DFT results

trigonal ordered Sn0.125Ge0.75Si0.125 (P3m1) by DFT-HSE06 → calculated bandgap energy 0.00 eV
corundum-type vanadium sesquioxide, +2.4% [0001] uniaxial strain, lateral dimensions fixed by DFT-HSE06 (remark: doubtful) → calculated bandgap energy 1.14 eV; vs experiment: unstrained V2O3 (C2/c): band gap 0.6 eV (at an unstated temperature)
h-boron nitride, +2.4% (0001) biaxial strain by DFT-HSE06 → calculated bandgap energy 5.37 eV; vs experiment: unstrained BN (hexagonal, P63/mmc): band gap 6.4 eV (approximate)
rhombohedral ZrMo4VN6 (R3) by DFT-r2SCAN → calculated bandgap energy 0.00 eV
hexagonal MnIn (P6/mmm) by DFT (LDA) → calculated bandgap energy 0.00 eV
monoclinic ZrPt2S3Se3 (Cm) by HISS+SOC → calculated bandgap energy 1.64 eV
monoclinic lithium orthotantalate (C2/m), -1% (001) biaxial strain by rev-vdW-DF2 → calculated bandgap energy 2.68 eV; vs experiment: unstrained Li3TaO4 (alloy, Fm-3m): band gap 4.65 eV
α-ditungsten carbide (P-3m1) by DFT-HSE06 → calculated bandgap energy 0.00 eV; vs experiment: W2C (hexagonal): band gap 0 eV (a metal, no gap)
BiSb3SeTe5 (Cm) by r2SCAN+D4 → calculated bandgap energy 0.30 eV
orthorhombic Cs3RbSr2Ca2As4 (Fmm2) by DFT-HSE06 → calculated bandgap energy 1.78 eV
LiF2H (P63/mmc) by DFT-HSE06 → calculated bandgap energy 10.67 eV
orthorhombic WGa2 (Cmcm) by DFT-HSE06 → calculated bandgap energy 0.00 eV
La6As3PSe2 (C2) by r2SCAN+SOC → calculated bandgap energy 0.00 eV
rhombohedral PbZnSeTe (R3m), lattice fixed to that of HgZnSeTe by DFT-PBEsol → calculated bandgap energy 0.47 eV
rhombohedral Na2LiAu3C6 (R32) by DFT (LDA) → calculated bandgap energy 1.32 eV
SrCa2SiCl2 (Immm) by DFT-r2SCAN (remark: doubtful: the gap is so narrow that the bands may be crossed or inverted) → calculated bandgap energy 0.09 eV
trigonal Zr4TiVN6 (P3m1) by DFT-HSE06 → calculated bandgap energy 0.00 eV
tetragonal MgCd2ZnSe4 (P-42m) by DFT-PBEsol → calculated bandgap energy 1.08 eV
LuCoPO (P4/nmm), +0.75% biaxial strain in the (001) plane by DFT-HSE06 → calculated bandgap energy 0.00 eV
rhombohedral HgMn4S2Te3 (R3m) by HISS (remark: not the ground state) → calculated bandgap energy 1.06 eV
cubic CrMn2Ni (Fm-3m), +3.6% biaxial (001) strain at constant perpendicular cell length by PBEsol+SOC (remark: doubtful) → calculated bandgap energy 0.00 eV
monoclinic Sc2NO (C2/m) by DFT-HSE06 → calculated bandgap energy 0.00 eV
PbSe (I4/mmm) by evGW@r2SCAN → calculated bandgap energy 0.75 eV; vs experiment: PbSe (Fm-3m): band gap 0.27 eV (approximate)
hexagonal TiAgIn (P63/mmc) by DFT-HSE06 → calculated bandgap energy 0.00 eV